Computed values

Zr$_2$Ti$_3$VC$_6$ in P4/mmm by PET-MAD-S 1.6 (machine-learned potential) -> elastic stiffness constant C$_{44}$ 147.2 GPa, polycrystalline Poisson's ratio ν (Hill average) 0.207, polycrystalline longitudinal sound velocity 8.926 km/s, transverse acoustic velocity v$_T$ in polycrystalline form 5.424 km/s, elastic-constant Debye temperature T$_D$ 799.7 K
1T-titanium diselenide in P$\bar{3}$m1, ε_[1$\bar{1}$00] = +1.2%, uniaxial by rVV10 -> density of states within about 0.2 eV of the Fermi energy 0.338 states/eV per atom, mean Fermi speed 3.197 10⁵ m/s, strain energy per atom 0.971 meV/atom, uniaxial stress σ (positive in tension) 1.177 GPa
AgSeO3 in P21/m, +1.5% biaxial strain in the (001) plane by DFT (LDA) -> calculated energy gap 0.78 eV
YRu$_2$Sb$_2$ in I4/mmm by PBEsol+SOC -> density of states within about 0.2 eV of the Fermi energy 0.477 states/eV per atom
VPd in Pmma, ε_[100] = +0.75%, uniaxial by DFT (r2SCAN) (remark: without LO-TO splitting) -> highest phonon wavenumber at q = 0 (without LO–TO splitting) 231 cm⁻¹
Ti3NbCN3 in P4/mmm by hybrid DFT (HSE06) (remark: without LO-TO splitting) -> highest phonon wavenumber at q = 0 (without LO–TO splitting) 677 cm⁻¹
BaZrAs2O8 in P-3 by B3LYP -> calculated energy gap 6.18 eV
B2 PdAl in Pm-3m, -1.2% biaxial strain in the (001) plane by DFT (LDA) (remark: doubtful: the k-mesh, or the interpolation on it, may be too coarse) -> lowest q = 0 optical phonon frequency ν$_{opt}$ (minus sign if imaginary) 243.2 cm⁻¹
half-Heusler yttrium platinum antimonide by PBEsol on HSE06 bands + spin-orbit coupling -> 300 K electron mobility averaged over x, y and z 1598 cm2/V·s, electron mobility parallel to the applied stress at 300 K 1598 cm2/V·s, average electron mobility perpendicular to the stress at 300 K 1598 cm2/V·s, directionally averaged hole mobility at 300 K 1850 cm2/V·s, hole mobility along the stress direction at 300 K 1850 cm2/V·s, μ$_p$ (⊥ stress, avg., 300 K) 1850 cm2/V·s [experimental value: hole mobility 164 cm²/(V s) (polycrystal, 92.4% dense, 1.8e+19 carriers per cm³, 300 K, Hall mobility, van der Pauw Hall effect)]
NbRh$_2$Hg in I4/mmm, +2% isotropic strain within the (001) plane by HSE12 -> volume per atom 15.9 A^3/atom
BeZn3SeTe3 in R3m by PBEsol+D3(BJ) -> calculated minimum direct energy gap 1.115 eV
monoclinic W2SeSTe2 in Pm by rVV10 (remark: doubtful) -> average electron effective mass 0.64 m_e
Hf2V2C3 in I4/mmm by hybrid DFT (HSE06) -> density of states within about 0.2 eV of the Fermi energy 0.277 states/eV per atom
Na$_2$LiTl$_2$Br$_5$ in C2/m by DFT (r2SCAN) -> D$_{calc}$ 4.786 g/cm³, nearest-neighbor distance averaged over all atoms 2.936 angstrom, lattice parameter along the a axis 15.65 angstrom, b-axis length 4.268 angstrom, length of lattice vector c 11.04 angstrom, lattice angle β of the conventional cell 125.9 °
Cd3Se2Te in P3m1 by Stillinger-Weber (force field) -> volume per atom 29.7 A^3/atom
VNi in Cmmm by DFT-PBEsol -> volume per atom 11.6 A^3/atom